Simulation summary

Formula & Symmetry & Case & measured & Method & Remark & Result \\
\hline
chalcopyrite CuBSe$_2$ & - & +1% biaxial strain in the (001) plane & - & PBEsol & without LO-TO splitting & highest optical phonon frequency at Γ 579 cm^-1 \\
Mg$_2$HfO$_4$ & Fd-3m & at 8 GPa & - & PBEsol & - & lowest ω$_{opt}$(Γ) (< 0 if imaginary) 127.4 cm^-1; κ$_l$,avg (300 K) 21.05 W/m·K; Tr(κ$_L$)/3 at room temperature with zero isotopic mass variance 21.45 W/m·K \\
GaAl$_2$N$_2$As & P2$_1$ & - & - & DD-r²SCANH & - & calculated electronic band gap 3.46 eV \\
silver aluminium selenide (AgAlSe$_2$) & P3m1 & -1.5% biaxial strain in the (0001) plane & unstrained AgAlSe2 (I-42d): band gap 2.7 eV (powder, diffuse reflectance) & r2SCAN & - & calculated lowest direct band-gap energy E$_{dir}$ 1.491 eV \\
epsilon-Au$_3$In & - & - & - & r2SCAN & - & calculated electronic band gap 0.00 eV \\
Ni$_2$AuSn$_2$ & P3m1 & at 9 GPa & - & mBEEF & - & DOS within ~0.2 eV of E$_F$ 0.357 states/eV per atom \\
LaTaO4 & I41/a & - & - & DD-r²SCANH+SOC & - & calculated electronic band gap 7.39 eV \\
In2GeBr2I2 & C2/m & - & - & r2SCAN & doubtful: it relaxed to a cell whose proportions differ from the given one's by over 8% & average electron effective mass 0.41 mₑ \\
AgIn$_3$ & P4/mmm & - & - & WC & - & mean carrier speed at the Fermi energy 10.21 10⁵ m/s \\
Ba$_2$IrCu & Amm2 & - & - & PBEsol & - & polycrystalline shear modulus in the Voigt-Reuss-Hill approximation 12.95 GPa; VRH Young's modulus 34.57 GPa; Poisson's ratio (Voigt–Reuss–Hill average) 0.334; aggregate compressional wave velocity V$_P$ 2.582 km/s; S-wave velocity of the polycrystalline material 1.288 km/s; θ$_D$^el 141.3 K \\
anti-CdI2-type dititanium oxide & - & -1% uniaxial strain along [1-100] & - & r2SCAN & - & strain averaged over the two transverse directions 0.248 % \\
CuPd$_2$Al$_4$ & Cmmm & - & - & PET-OMat-S (machine-learned potential) & without LO-TO splitting & highest optical phonon frequency at Γ 319 cm^-1 \\